compound & space group & system & expt. & functional & remark & result \\
\hline
Pd6SiSb2 & P-62m & (10-10) surface & - & PET-MAD, on a structure that it relaxed and DFT didn't & - & adsorption energy of H by a learned potential, which relaxed the structure -0.26 eV; adsorption energy of S by a learned potential, which relaxed the structure -0.94 eV; adsorption energy of H less that of S by a learned potential, which relaxed the structure 0.68 eV \\
Br2 Sr1 & Pnma & - & - & r2SCAN+rVV10 & - & depth of the self-trapped hole's level 2.22 eV; hole self-trapping energy 0.67 eV; hole hopping barrier 0.36 eV \\
CsZrRh5As2 & P4/mmm & (001) surface, another cut & - & DFT-PBE & - & surface energy 0.48 J/m² \\
F1 H1 O1 Zn1 & Pnma & - & - & DD-r2SCANH with spin-orbit coupling & - & excess of the least direct gap over the band gap by DD-r2SCANH 0.00 eV \\
Ir3 P2 & P4/nmm & - & - & DFT-r2SCAN & - & volume 16.4 Å³ per atom \\
Br1 Cl2 Cu1 Tl1 & I4/mcm & - & - & r2SCAN+rVV10 & - & net magnetic moment 0.00 μB per atom \\
Co1 Ni5 Zr2 & Amm2 & - & - & DFT-r2SCAN & - & net magnetic moment 0.00 μB per atom \\
(001) As2 Na2 Ra1 Sr1 surface & P4/nmm & - & - & DD-RSH-CAM, with the vacuum from r2SCAN+rVV10 & - & ionisation energy by DD-RSH-CAM 1.94 eV; electron affinity by DD-RSH-CAM 0.79 eV \\
Cu4 Hf1 In1 & P6₃mc & - & - & DFT-r2SCAN & - & density 10.51 g/cm³; energy above competing phases 22 meV/atom; cohesive energy 4.19 eV/atom; states at Fermi level 0.63 per eV per atom \\
F6 H3 Rh1 & R3̄ & - & - & r2SCAN+rVV10 & - & density 3.45 g/cm³; energy above competing phases 49 meV/atom; cohesive energy 3.51 eV/atom \\
Co1 Gd1 Ge1 & Pnma & - & - & DFT-r2SCAN & - & largest atomic moment 7.06 μB; magnetisation 0.00 T; size of the spin polarisation at Fermi level 0.0 % \\
ilmenite-type NaNbO₃ & R3̄ & - & - & r2SCAN+rVV10 & - & net magnetic moment 0.00 μB per atom \\
TlTaF6 & R-3 & - & - & DFT-HSE06 & - & calculated least direct gap 6.31 eV \\
I6 Pb1 Th1 & P2₁/m & - & - & r2SCAN+rVV10 & - & net magnetic moment 0.00 μB per atom \\
scheelite-type ZrGeO₄ & - & - & - & r2SCAN+rVV10 & - & shear modulus 100 GPa; Young's modulus 262 GPa \\
ThFe2Si2 & I4/mmm & - & - & DFT-r2SCAN & - & formation energy -0.54 eV per atom \\
(0001) Br6 Cd2 Hg1 surface & R3̄m & - & - & r2SCAN+rVV10 & - & ionization potential 7.21 eV \\
Co2AlGe2 & P-3m1 & - & - & BEEF-vdW & - & net magnetic moment 0.00 μB per atom \\
SnSe grown at 600 °C (anion share 1) with Ag at a doping level of 10^20.3 cm⁻³ & - & - & - & our DFT code (r2SCAN) & - & log10 of the holes per cm³ 20.39; acceptor level 0.000865 eV; log10 of the compensating charge per cm³ 16.54; log10 of the solubility per cm³ 19.98; supersaturation 0.0866 eV \\
TmPaO4 & P4/mmm & - & - & DFT-r2SCAN & - & density 10.24 g/cm³ \\
AlSb, doped with 10^19.73 cm⁻³ Zn, grown at 900 °C with anion share 0.8 and 10^−1 bar of hydrogen, annealed at 450 °C & - & - & - & HSE (33% exact exchange) defect energies in mass action & - & log10 of the holes per cm³ 19.72; log10 of the solubility per cm³ 20.34; supersaturation -0.302 eV \\
CuSe & R-3m & - & CuSe (α, P63/mmc): formation enthalpy -0.205 eV/atom (298.15 K, direct synthesis calorimetry) & DFT-r2SCAN & - & formation energy -0.10 eV per atom \\
TlGaF6 & R-3 & - & - & DFT-PBEsol & - & volume 13.7 Å³ per atom \\
La1 P3 Zn3 & P6₃/mmc & - & band gap 0.4 eV (hexagonal ScAl3C3-type, powder, UV-Vis diffuse reflectance) & DFT-HSE06 & - & calculated band gap 0.60 eV \\
(103) P2 Pd2 Sm1 surface & I4/mmm & - & - & RPBE & - & adsorption energy of CH3 by RPBE 0.89 eV; adsorption energy of C by RPBE 3.33 eV; adsorption energy of C less that of CH3 by RPBE 2.44 eV \\
S4 Sn3 Sr1 & R3m & - & - & r2SCAN+rVV10 & - & calculated band gap 0.96 eV \\
aluminum-doped 4H-SiC with a doping concentration of 10^18.8 cm⁻³, grown at 2100 °C, an anion share of 1 and a hydrogen pressure of 10^−1 bar & - & - & - & VASP (PBEsol with hybrid band edges) & hydrogen from H2 or its compound with the anion, whichever gives it the lower chemical potential & log10 of the holes per cm³ 16.47; acceptor level 0.354 eV; log10 of the solubility per cm³ 20.24; supersaturation -1.15 eV \\
AlSb on −2.25%-strained GaSb (cation first) & - & - & - & HSE06 with PBE spin-orbit shift and PBE potential alignment & positive if it keeps its carrier in the second material & valence band offset 0.406 eV; conduction band offset 0.137 eV \\
Mo1 Se6 W2 & Cmcm & - & - & r2SCAN+rVV10 & - & calculated band gap 1.09 eV \\
(210) B1 Pb1 Y3 surface & Pm3̄m & - & - & DFT-r2SCAN & - & surface energy 1.38 J/m² \\
WS2, doped with 10^20.3 cm⁻³ Nb, grown at 1100 °C with anion share 0.76 & - & - & - & HSE06 defect energies with mass action & - & log10 of the holes per cm³ 19.64; supersaturation -0.316 eV \\
Ra2ZnP2 & Ibam & - & - & r2SCAN with spin-orbit coupling & - & spin splitting at the valence edge in r2SCAN 0.000 meV; Rashba coefficient of the valence edge in r2SCAN 0.00 eV Å; spin splitting at the conduction edge in r2SCAN 0.000 meV; Rashba coefficient of the conduction edge in r2SCAN 0.00 eV Å; valley splitting of the valence edge in r2SCAN 0.000 meV \\